Calculated properties

We ran vdW-DF2 on substitutional chlorine on the sulfur site (next to 2 Mo and 1 Re) in MoReS₂Te₂ in Imm2, No. 44 (1-in-8 replacement) (remark: doubtful) and found that its near-Fermi-level density of states (DOS, window half-width ≈ 0.4 eV) is 0.347 states/eV per atom.
When orthorhombic barium metatitanate is calculated with DFT-PBE, the unit-cell edge length a is 3.971 Å, the b-axis length is 5.782 Å, the cell parameter along the c axis is 5.833 Å, the calculated density is 5.781 g/cm³, the average nearest-neighbor distance is 2.062 Å and the avg. distance from Ba to its 12 NNs is 2.876 Å. Experimentally, it has a = 3.99, b = 5.669, c = 5.682 Å (diffraction, on the paper's own axes). Experimentally, BaTiO3 (P4mm) has a density of 5.9 g/cm³ (single crystal, given as specific gravity).
We ran DFT (LDA) on Rh₂CoNiTiAl₃ in Amm2, No. 38 (remark: doubtful: it includes the strain energy of another functional's geometry) and found that its ΔH_mix relative to Rh₂CoNiAl₄ (P4/mmm) and Rh₂CoNiTi₄ (P4/mmm) is -30.40 meV/atom.
We ran DFT-PBE on a neutral interstitial lithium atom in Mg₂CdZnO₄ in P3m1, No. 156 (32-atom supercell) and found that its displacement d_max of the most displaced host atom is 0.155 Å.
We ran DFT-PBEsol on TaNbRu2 in P4/mmm and found that its ΔEf is -0.25 eV/atom.
When a neutral vacancy on the lanthanum sublattice in hexagonal lanthanum oxysulphide in P3̄m1, No. 164 (30-atom supercell) is calculated with DFT-PBEsol (remark: doubtful: the moment doesn't fit the electron count, so bands are partly filled on this k-mesh), the net μ_spin per cell is 2.764 Bohr magnetons and the maximum local spin moment is 0.306 Bohr magnetons.
When a (010)-oriented film of PtSi (platinum monosilicide) (ca. 7 Å thick, outermost platinum exchanged for titanium) is calculated with DFT-PBEsol, the net magnetic moment μ is 0.00 Bohr magnetons per atom.
When a (110) slab of 3C-metallic silver (7.1 Å thick layer) is calculated with revPBE (remark: doubtful), the near-Fermi-level density of states (DOS, window half-width ≈ 0.2 eV) is 0.251 states/eV per atom.
When a (100) slab of TaTe₄ (tantalum tetratelluride) in P4/mcc, No. 124 (13.3 Å thick layer) is calculated with DFT-PBEsol, the work function φ is 4.76 eV.
When RbYCdAs₂ in Cmc2₁, No. 36 is calculated with DFT-PBEsol, the average volume per atom is 26.7 A^3/atom.
When Li2AuNiO4 in I-4m2 is calculated with MACE-MPA-0 (machine-learned potential), the lowest Γ-point phonon frequency excluding acoustic modes (imaginary reported as negative) is 138.7 cm^-1.
We ran DFT-PBEsol on P substituting for C (site 2 of 2) in TaNbC in Cm (11.1% P) and found that its near-Fermi-level density of states (DOS, window half-width ≈ 0.4 eV) is 0.405 states/eV per atom.